| Crystal | Symmetry | Case | measured | Functional | Remark | Result |
|---|---|---|---|---|---|---|
| cubic calcium yttrium copper silicide (CaYCuSi) | F-43m, No. 216 | - | - | DFT (PBEsol) | without LO-TO splitting | ω$_{max}$(Γ) 254 1/cm |
| ferroelectric lithium tantalate | - | +3% uniaxial deformation along [0001] | unstrained LiTaO3 (R3c): volume 10.57 Å³/atom (293 K, diffraction) | DFT (PBEsol) | - | V/N 10.6 A^3/atom |
| rhombohedral ordered Cd$_{0.75}$Zn$_{0.25}$S$_{0.25}$Te$_{0.75}$ | R3m, No. 160 | -3% (11-20) biaxial strain | - | DFT (PBEsol) | - | V/N 29.1 A^3/atom |
| CaYRh2 | Fm-3m | on the lattice of CaYPt2 | - | rMS-RPBEl | - | calculated bandgap energy 0.00 eV |
| PdRhO$_{2}$ delafossite | - | -3% uniaxial deformation along [11-20] | - | AM05 | - | density of states N(E) averaged over approximately E$_{F}$ ± 0.2 eV 0.190 states/eV per atom; average Fermi velocity 4.650 10⁵ m/s; strain-induced change in total energy 4.604 meV atom⁻¹; uniaxial tensile stress (negative in compression) -4.273 GPa |
| orthorhombic Cu-Ti compound Cu$_{2}$Ti | Cmcm, No. 63 | - | - | AM05 | - | density of states N(E) averaged over approximately E$_{F}$ ± 0.2 eV 0.550 states/eV per atom |
| AgGeP | R3m | - | - | DFT (PBEsol) | - | calculated bandgap energy 0.00 eV |
| A15 Mo3Sn | Pm-3n | - | - | r2SCAN meta-GGA | - | lowest q = 0 optical phonon frequency ν$_{opt}$ (minus sign if imaginary) 105.3 1/cm |
| Cs2SrMgBr6 | Fm-3m | - | - | CAM-B3LYP | - | calculated bandgap energy 8.06 eV |
| tetragonal ordered Hf$_{0.5}$Zr$_{0.5}$TaV$_{2}$Ge$_{2}$ | I4mm, No. 107 | - | - | PET-OMat-S (machine-learned potential) | - | lowest q = 0 optical phonon frequency ν$_{opt}$ (minus sign if imaginary) 82.44 1/cm |
| Ti3WAu2 | P4/mmm | - | - | HSE06 hybrid DFT | doubtful: it includes the strain energy of another functional's geometry | heat of formation -0.30 eV/atom |
| rutile (titanium dioxide) | - | - | band gap 3.0 eV (rutile, direct) | DFT (PBEsol) | - | calculated bandgap energy 1.87 eV |
| tetragonal B$_{7}$N$_{4}$Sb$_{3}$ | I-4m2, No. 119 | - | - | r2SCAN meta-GGA | - | mass density 5.287 g/cc; mean NN distance 1.911 angstrom; lattice parameter a 2.728 angstrom; lattice parameter c 41.95 angstrom; mean bond length between the Sb site and its 4 nearest neighbours 2.540 angstrom |
| chalcopyrite AgAlS2 | I-42d | +2% uniaxial strain along [001] | unstrained AgAlS2 (chalcopyrite, I-42d): band gap 3.13 eV | DFT (PBEsol) | - | calculated bandgap energy 1.80 eV |
| Nb2CrMn | Fm-3m | +2% uniaxial strain along [001], other dimensions held | - | r2SCAN meta-GGA | without LO-TO splitting | ω$_{max}$(Γ) 262 1/cm |
| Tl2PdCl3Br | Amm2 | -0.8% uniaxial strain along [001] | - | WC | - | calculated bandgap energy 0.81 eV |
| tetragonal ordered AlP$_{0.8}$As$_{0.2}$ | I-4, No. 82 | 0.5 GPa | - | PET-OMat-S (machine-learned potential) | - | V/N 21.2 A^3/atom |
| monoclinic Zn$_{5}$MgTeSSe$_{4}$ | Cm, No. 8 | - | - | DFT-LDA | doubtful: it includes the strain energy of another functional's geometry | heat of formation -0.69 eV/atom |
| In2Ga5P7 | R3m | - | - | r2SCAN meta-GGA | - | hole effective mass (harmonic mean over directions) 0.315 m_0 |
| Sc2PbSnO6 | R3 | +1% biaxial strain in the (0001) plane | - | HSE06 hybrid DFT | - | strain perpendicular to the (0001) plane -0.871 % |
| rhombohedral barium zincate (BaZnO$_{2}$) | R-3m, No. 166 | 3 GPa | - | DFT (PBEsol) | doubtful | directionally averaged lattice thermal conductivity κ$_{L}$ at 300 K 5.610 W/mK; lattice contribution to the thermal conductivity normal to the c axis at 300 K 4.763 W/mK; lattice contribution to the c-axis thermal conductivity at 300 K 7.304 W/mK; average κ$_{L}$ at 300 K (isotopically pure) 5.653 W/mK |
| tetragonal lithium zinc scandium selenide (LiZn$_{2}$ScSe$_{4}$) | I-42m, No. 121 | - | - | DFT (PBEsol) | - | V/N 23.8 A^3/atom |
| orthorhombic calcium thorium telluride (Ca$_{2}$ThTe$_{4}$) | Cmmm, No. 65 | - | - | PBEsol+SOC | - | calculated bandgap energy 1.11 eV |
| tetragonal Ba-Cu-Ga-Sn compound BaCuGaSn$_{2}$ | I4mm, No. 107 | with the lattice vectors of BaPtGaSn$_{2}$ | - | r2SCAN meta-GGA | - | electron-phonon resistivity at 300 K 17.2 μΩ·cm |
| tetragonal BSi$_{2}$As | I-42d, No. 122 | +0.5% (100) biaxial strain | - | r2SCAN+SOC | - | strain-induced change in total energy 0.593 meV atom⁻¹; mean in-plane stress σ$_{∥}$ (positive = tensile) 1.163 GPa |
| cubic Ti-Ag-Cu-Sn compound TiAgCuSn | F-43m, No. 216 | - | - | optB88-vdW | - | calculated bandgap energy 0.00 eV |
| tetragonal lithium barium selenide (Li$_{2}$BaSe$_{2}$) | I4/mmm, No. 139 | with the lattice vectors of Li$_{2}$BaTe$_{2}$ | - | DFT (PBEsol) | - | lowest q = 0 optical phonon frequency ν$_{opt}$ (minus sign if imaginary) -26.41 1/cm |
| Ba3SrAg4Se6 | Cm | - | - | PET-OMAD-S (machine-learned potential) | - | V/N 26.7 A^3/atom |
| trigonal strontium hafnium niobium oxide (SrHfNb$_{2}$O$_{8}$) | P-3m1, No. 164 | - | - | DFT (PBEsol) | - | Debye temperature from elastic constants 258.5 K |
| monoclinic ordered LaYP$_{0.5}$Sb$_{0.5}$Bi | P2/m, No. 10 | - | - | r2SCAN meta-GGA | - | density of states N(E) averaged over approximately E$_{F}$ ± 0.4 eV 0.149 states/eV per atom |
| 2H-vanadium ditelluride | - | - | VTe2 (C2/m): volume 24.47 Å³/atom (diffraction) | DFT-LDA | doubtful | V/N 23.1 A^3/atom |
| Cd6S5Se | P-3m1 | - | - | HSE06 hybrid DFT | - | calculated minimum direct energy gap 1.029 eV |